compound, space group, system, method, remark, maximum zone-center phonon frequency (no LO-TO splitting) [1/cm], lab value
hcp Ru, P63/mmc, -, PBEsol, without LO-TO splitting, 269, -
AsLa2Te, "Cmme, orthorhombic", -, PET-MAD-S 1.6 (machine-learned potential), without LO-TO splitting, 166, -
Ge3Pb3Si2, "R3m, rhombohedral", -, PET-OMat-S (machine-learned potential), without LO-TO splitting, 385, -
Al3CoCuPt, "Pmm2, orthorhombic", -, PET-OMat-S (machine-learned potential), without LO-TO splitting, 368, -
NbCu7, Fm-3m, -, HSE06, doubtful; without LO-TO splitting, 252, -
HgS5SeZn5, "P3m1, trigonal", -, PET-MAD-S 1.6 (machine-learned potential), without LO-TO splitting, 337, -
Co5CuMo2, "Amm2, orthorhombic", -, MACE-MPA-0 (machine-learned potential), without LO-TO splitting, 258, -
Ag2CuIn2, "I4/mmm, tetragonal", -, HSE06, without LO-TO splitting, 160, -
OTe5Zn6, "I222, orthorhombic", -, MACE-MPA-0 (machine-learned potential), without LO-TO splitting, 342, -
NbV2Ge2Si4, Fmm2, -, PET-OMAD-S (machine-learned potential), without LO-TO splitting, 359, -
NiInSn, F-43m, -, PET-OMat-S (machine-learned potential), without LO-TO splitting, 164, -
tetragonal BaTiO3, P4mm, -, r2SCAN, without LO-TO splitting, 553, "highest zone-centre phonon = 520 cm⁻¹ (tetragonal perovskite, powder, 300 K, Raman spectroscopy)"
Cd2Pb, "Fm-3m, cubic", lattice parameters set to Mg2Pb values, LDA, without LO-TO splitting, 109, -
FePt4Rh, "Amm2, orthorhombic", -, PET-OMat-S (machine-learned potential), without LO-TO splitting, 197, -
Ag3AlMn2, "P4mm, tetragonal", -, PET-OMat-S (machine-learned potential), without LO-TO splitting, 271, -
HgLa2Rh3, "R-3m, rhombohedral", -, PET-MAD-S 1.6 (machine-learned potential), without LO-TO splitting, 231, -
LiVOsSn, F-43m, -, PBEsol, without LO-TO splitting, 434, -
Ni3Sb4Sr2Zr, "P-4m2, tetragonal", -, PBEsol, without LO-TO splitting, 226, -
Ir2Mg2NbTiZn2, "P-4m2, tetragonal", -, SevenNet-0 (machine-learned potential), without LO-TO splitting, 272, -
V2Mn3Au, P63/mmc, -, PBEsol, without LO-TO splitting, 382, -
AlMg2NbO6, "Fm-3m, cubic", -, PBEsol, without LO-TO splitting, 946, -
Ga2AsTe, P63/mmc, -, MACE-MPA-0 (machine-learned potential), without LO-TO splitting, 151, -
Ga4MnMo3, "P4/mmm, tetragonal", -, PBEsol, not the ground state; without LO-TO splitting, 252, -
CoGe4Hf4Ni3, "I-42m, tetragonal", -, PET-OMat-S (machine-learned potential), without LO-TO splitting, 261, -
Ba2Ag4Sn3Pb, P-4m2, -, PET-OMAD-S (machine-learned potential), without LO-TO splitting, 156, -
AlAs5Ga4, "I-4, tetragonal", -, GFN1-xTB (tight binding), without LO-TO splitting, 317, -
CrGaMn2O6, "R3, rhombohedral", -, PET-OMat-S (machine-learned potential), without LO-TO splitting, 619, -
CdMg2Se2Te, "Cmc21, orthorhombic", -, PET-MAD-S 1.6 (machine-learned potential), without LO-TO splitting, 292, -
AsCCd2Cr4, "P-3m1, trigonal", -, PET-OMat-S (machine-learned potential), not the ground state; doubtful: it relaxed to a cell whose proportions differ from the given one's by over 8%; without LO-TO splitting, 632, -
AgPd2Sn, "P4/mmm, tetragonal", -, r2SCAN, doubtful: it relaxed to a cell whose proportions differ from the given one's by over 8%; without LO-TO splitting, 181, -
Mg4Ni3Pd3Ta2, "P4/mmm, tetragonal", -, PBEsol, without LO-TO splitting, 356, -
La2S2Se, R-3m, -, r²SCAN+D3(BJ), without LO-TO splitting, 242, -